First-principles data

V2MoI6 (space group P-31m) by r²SCAN+U+rVV10 → net magnetization 0.00 μ_B/atom
NdCrO3 (space group Pnma) by HSE (remark: 4f levels left out) → computed band gap 4.40 eV [measured: optical gap 3.1 eV (at room temperature, from a Tauc plot of absorption, on a polycrystal)]